Compound	Space group	Case	experimental value	Theory	Remark	Result
trigonal BaSr$_2$Bi$_2$	P$\bar{3}$m1	-	-	hybrid DFT (HSE06)	-	calculated minimum direct band gap 0.976 eV
rhombohedral BaGa$_2$As$_2$O$_7$	R32	-	-	DD-RSH-CAM	-	calculated minimum direct band gap 7.340 eV
AsOF	Pna21	-	-	HSE06+D3(BJ)	-	calculated minimum direct band gap 5.628 eV
tetragonal Ba$_2$Sr$_2$P$_2$O	I4/mmm	+2% biaxial strain in the (001) plane, other dimensions held	-	evGW0@r2SCAN	-	calculated minimum direct band gap 1.542 eV
tetragonal CaMg$_2$H$_6$	P4/mmm	+1.6% biaxial strain in the (110) plane	-	DFT (r2SCAN)	-	calculated minimum direct band gap 2.894 eV
tetragonal Mg$_3$Zn$_2$O$_5$	I4/mmm	+5.4% shear strain between [001] and [100]	-	DFT (LDA)	-	calculated minimum direct band gap 3.000 eV
monoclinic Mg2BeHgZn2Te6	C2	+2.25% shear deformation between [100] and [010]	-	DD-r2SCANH	-	calculated minimum direct band gap 2.329 eV
cubic Hf$_4$Au$_4$InGa$_3$	P$\bar{4}$3m	at 4 GPa	-	hybrid DFT (HSE06)	-	calculated minimum direct band gap 0.776 eV
monoclinic LiAuAs$_2$	C2/m	on the lattice of LiAuP2	-	r2SCAN+rVV10	-	calculated minimum direct band gap 0.744 eV
Ca3SnF2	Cmcm	-	-	hybrid DFT (HSE06)	-	calculated minimum direct band gap 1.461 eV
BaSb2O6	P4/mmm	+1% biaxial strain in the (001) plane	-	hybrid DFT (HSE06)	doubtful	calculated minimum direct band gap 1.080 eV
wurtzite ZnO	P63mc	+2% uniaxial strain along [11-20], other dimensions held	unstrained ZnO (hexagonal, P63mc): band gap 3.3 eV	HISS	-	calculated minimum direct band gap 3.412 eV; E$_{strained}$ − E$_{unstrained}$ 3.322 meV/atom; uniaxial stress (tension positive) 4.511 GPa
trigonal Cd$_8$Se$_5$Te$_3$	P3m1	-	-	hybrid DFT (HSE06)	-	calculated minimum direct band gap 0.942 eV
monoclinic LaLuNb$_2$O$_8$	Cm	+2% biaxial strain in the (001) plane, other dimensions held	-	HISS	-	calculated minimum direct band gap 5.289 eV
rhombohedral sodium hydroselenide	R3m	-	-	r2SCANh	-	calculated minimum direct band gap 3.774 eV
trigonal InGaAlN$_3$	P3m1	-2% biaxial strain in the (11-20) plane	-	B1WC	-	calculated minimum direct band gap 1.984 eV
hexagonal Ga$_3$P$_2$As	P6$_3$mc	-	-	DFT-PBEsol	-	calculated minimum direct band gap 0.917 eV
trigonal NaLiZnS$_2$	P3m1	-	NaLiZnS2 (alloy, P-3m1): band gap 3.41 eV (UV-Vis transmission)	DD-RSH-CAM	-	calculated minimum direct band gap 3.840 eV
monoclinic LaInSeS	Pm	-	-	LC-ωPBE+SOC	-	calculated minimum direct band gap 5.448 eV
orthorhombic InAlS$_2$	Pnma	-	-	HSE12	-	calculated minimum direct band gap 1.822 eV
wurtzite indium monophosphide	-	+1.5% uniaxial strain along [1-100], other dimensions held	InP (P63mc): band gap 1.42 eV (nanostructure, 300 K, photoluminescence)	hybrid DFT (HSE06)	-	calculated minimum direct band gap 1.333 eV
BeZn2S3	Imm2	at 6 GPa	-	r2SCAN+D3(BJ)-ATM	-	calculated minimum direct band gap 3.585 eV
1T-platinum disulphide	P$\bar{3}$m1	at 3 GPa	-	HSE06+D3(BJ)	doubtful: the gap is so narrow that the bands may be crossed or inverted	calculated minimum direct band gap 1.163 eV
orthorhombic BeHgCdO$_3$	Imm2	-	-	hybrid DFT (HSE06)	-	calculated minimum direct band gap 0.839 eV; direction-averaged hole mass m$_h$ (harmonic mean) 0.500 m_0
orthorhombic silicon(IV) sulfide	-	-3% uniaxial strain along [100]	-	PBEsol+D3(BJ)	doubtful: it relaxed to a cell whose proportions differ from the given one's by over 8%	calculated minimum direct band gap 2.832 eV
rhombohedral CsInO$_2$	R$\bar{3}$m	-	-	CAM-B3LYP	-	calculated minimum direct band gap 6.631 eV
Li2ScTlS2Se2	P1	-1.5% uniaxial strain along [010]	-	r2SCAN+rVV10	-	calculated minimum direct band gap 2.201 eV
hexagonal ThTlInF$_6$	P$\bar{6}$	+1.5% biaxial strain in the (0001) plane	-	hybrid DFT (HSE06)	-	calculated minimum direct band gap 3.480 eV; E$_{strained}$ − E$_{unstrained}$ 2.142 meV/atom; direction-averaged in-plane stress σ$_{ip}$ (positive for tension) 1.224 GPa
LiAuP2	C2/m	-	-	r2SCANh	-	calculated minimum direct band gap 2.144 eV
tetragonal LiLa$_2$AuO$_2$Se$_2$	P$\bar{4}$m2	-	-	r2SCAN+D4	-	calculated minimum direct band gap 1.634 eV
monoclinic In$_3$AlN$_3$As	Cm	on the lattice of In3AlN3P	-	DFT (LDA)	doubtful: the gap is so narrow that the bands may be crossed or inverted	calculated minimum direct band gap 0.200 eV
trigonal SnPtS$_2$Se$_2$	P$\bar{3}$m1	-	-	HISS	-	calculated minimum direct band gap 2.195 eV